{"compound": "Mg₂SnS₄", "space_group": "I4̄2m", "method": "r²SCAN", "average volume per atom [A^3/atom]": 25.5}
{"compound": "RbMnFeS₃", "space_group": "C2/m", "method": "r²SCAN+rVV10", "formation energy from the elements [eV/atom]": -1.03}
{"compound": "Li₂Mn₂OS₂", "space_group": "I4/mmm", "method": "r²SCAN", "density [g/cm3]": 3.22, "energy relative to competing phases [meV per atom]": 73, "atomisation energy per atom [eV/atom]": 4.06}
{"compound": "InGaI2", "space_group": "Pmma", "method": "rev-vdW-DF2", "iodine loss energy referenced to the elemental solid [eV per I atom]": 0.77}
{"compound": "VFeRu2", "space_group": "Fm-3m", "method": "r²SCAN", "formation energy from the elements [eV/atom]": -0.22}
{"compound": "TlBF₄ (thallium(I) tetrafluoroborate)", "space_group": "Pnma", "method": "r²SCAN", "average volume per atom [A^3/atom]": 15.4, "measured": "volume = 16.96 Å³/atom (diffraction)"}
{"compound": "LiY₂CuSn₂", "space_group": "P3m1", "method": "r²SCAN", "formation energy from the elements [eV/atom]": -0.70}
{"compound": "LiAuF₂", "space_group": "R3̄m", "method": "DD-r²SCANH with spin-orbit coupling", "calculated VBM–CBM gap [eV]": 2.54}
{"compound": "ScCrSi", "space_group": "P4/nmm", "method": "r²SCAN", "maximum on-site magnetic moment [Bohr magnetons]": 2.97, "magnetization [T]": 0.00, "unsigned degree of spin polarisation at EF [%]": 0.0, "magnetic energy difference ΔE = E_other − EFM (lowest-energy other order) [meV per magnetic atom]": -433.9}
{"compound": "Na₃SbS₄ (sodium thioantimonate)", "space_group": "I4̄3m", "method": "GGA-PBE", "density [g/cm3]": 2.78, "atomisation energy per atom [eV/atom]": 3.04}
{"compound": "beta-lithium orthotantalate", "method": "DD-r²SCANH with spin-orbit coupling", "calculated VBM–CBM gap [eV]": 7.66, "measured": "smallest direct gap = 4.85 eV (diffuse reflectance)"}
{"compound": "ilmenite-type NiMnO3", "space_group": "R-3", "method": "HSE", "bandgap calculated with the HSE06 hybrid functional [eV]": 3.28, "measured": "NiMnO3 (rhombohedral, R-3): band gap = 2.2 eV (nanostructure, UV-visible absorption)"}
{"compound": "T′-La438", "method": "r²SCAN+rVV10", "G [GPa]": 71, "Young's modulus [GPa]": 184}
{"compound": "Bi₃ThO₄F₅", "space_group": "P2₁/m", "method": "r²SCAN", "formation energy from the elements [eV/atom]": -2.66}
{"compound": "PBrCl₈", "space_group": "Cm", "method": "r²SCAN+D4", "density [g/cm3]": 2.30, "energy relative to competing phases [meV per atom]": 74}
{"compound": "NaYSF₂", "space_group": "P4mm", "method": "r²SCAN", "density [g/cm3]": 3.39, "atomisation energy per atom [eV/atom]": 5.16}
{"compound": "MgZn₂P₂", "space_group": "P4₂/nmc", "method": "r²SCAN", "density [g/cm3]": 3.75, "energy relative to competing phases [meV per atom]": 50, "atomisation energy per atom [eV/atom]": 2.72}
{"compound": "Fe₃Co₃Si₄", "space_group": "C2/m", "method": "r²SCAN", "density [g/cm3]": 7.19, "energy relative to competing phases [meV per atom]": 54, "atomisation energy per atom [eV/atom]": 5.02, "density of states at the Fermi level [per eV per atom]": 0.27}
{"compound": "BiO₂ (bismuth tetroxide)", "space_group": "C2/c", "method": "r²SCAN", "calculated VBM–CBM gap [eV]": 1.65, "measured": "optical gap = 2.0 eV (at an unstated temperature)"}
{"compound": "Fe₂OF₄·4H₂O", "space_group": "C2/m", "method": "r²SCAN+U+rVV10", "formation energy from the elements [eV/atom]": -1.56}
{"compound": "FePt₂AuO₆", "space_group": "Cmmm", "method": "r²SCAN+U", "maximum on-site magnetic moment [Bohr magnetons]": 3.56, "magnetization [T]": 0.00, "magnetic energy difference ΔE = E_other − EFM (lowest-energy other order) [meV per magnetic atom]": -6.5}
{"compound": "BaSrZrTiO₆", "space_group": "P4/nmm", "method": "HSE", "average volume per atom [A^3/atom]": 13.2}
{"compound": "Ca₂YN₂", "space_group": "Pmmn", "method": "r²SCAN", "density [g/cm3]": 3.29, "energy relative to competing phases [meV per atom]": 45, "atomisation energy per atom [eV/atom]": 4.85, "density of states at the Fermi level [per eV per atom]": 0.22}
{"compound": "Ac₂ZrS₅", "space_group": "Pbam", "method": "r²SCAN", "density [g/cm3]": 5.98, "atomisation energy per atom [eV/atom]": 5.72}
{"compound": "Zr₂Ti₃Sb₄Te", "space_group": "P3̄m1", "method": "r²SCAN", "magnetic moment per atom [μB/atom]": 0.00}
{"compound": "MnFeAlB₂", "space_group": "Cmcm", "method": "r²SCAN", "magnetic moment per atom [μB/atom]": 0.00}
{"compound": "CoCrBr₄", "space_group": "P2₁2₁2", "method": "r²SCAN+U+rVV10", "density [g/cm3]": 4.73, "energy relative to competing phases [meV per atom]": 60}
{"compound": "NH4SnI5", "space_group": "P-42m", "method": "r²SCAN", "ε_elec from r2SCAN": 4.36}
{"compound": "MnIrP", "space_group": "F4̄3m", "method": "r²SCAN", "density [g/cm3]": 10.04, "energy relative to competing phases [meV per atom]": 188, "atomisation energy per atom [eV/atom]": 5.02, "density of states at the Fermi level [per eV per atom]": 0.30}
{"compound": "Y₂In", "space_group": "P6₃/mmc", "method": "r²SCAN", "bulk elastic modulus [GPa]": 57}
{"compound": "LiCrSe₂", "space_group": "P6₃mc", "method": "r²SCAN", "transport spin polarization for the optimal current direction [%]": 0.0, "maximum altermagnetic spin splitting [eV]": 0.00, "mean altermagnetic band splitting [eV]": 0.000, "energy of the lowest non-altermagnetic order relative to the lowest altermagnetic order [meV per magnetic atom]": -1.5}
{"compound": "BiNbO4", "space_group": "Cmc21", "method": "r²SCAN", "formation energy from the elements [eV/atom]": -2.28}